Calculated properties

compound; symmetry; system; observed; method; result
orthorhombic Co2Au3In2Bi; Pmm2; at 4 GPa; -; DFT-r2SCAN; net spin moment 0.42 μB per atom
triclinic C9H6AuClN3PS3; P-1; at 6 GPa; C9H6AuClN3PS3 (P-1) at ambient pressure: volume 14.03 Å³/atom (100 K, diffraction); r2SCAN+D4; cell volume per atom 11.0 Å3/atom
V5Pd; C2/m; -2.25% biaxial strain in the (001) plane; -; DFT-r2SCAN; "d_max from Pd to its first coordination shell 3.015 angstrom; lattice strain perpendicular to the (001) planes 2.235 %"
tetragonal Ba5Sb2OSe; P4/mmm; on the lattice of Ba5Bi2OSe; -; DFT-PBEsol; "strong-absorption onset (α = 10 μm⁻¹) 1.438 eV; spectral reflectance at 589 nm 31.64 %; optical constant n at 589 nm 2.981; k (589 nm) 1.263; optical constant n at 193 nm 1.066; k (193 nm) 1.567"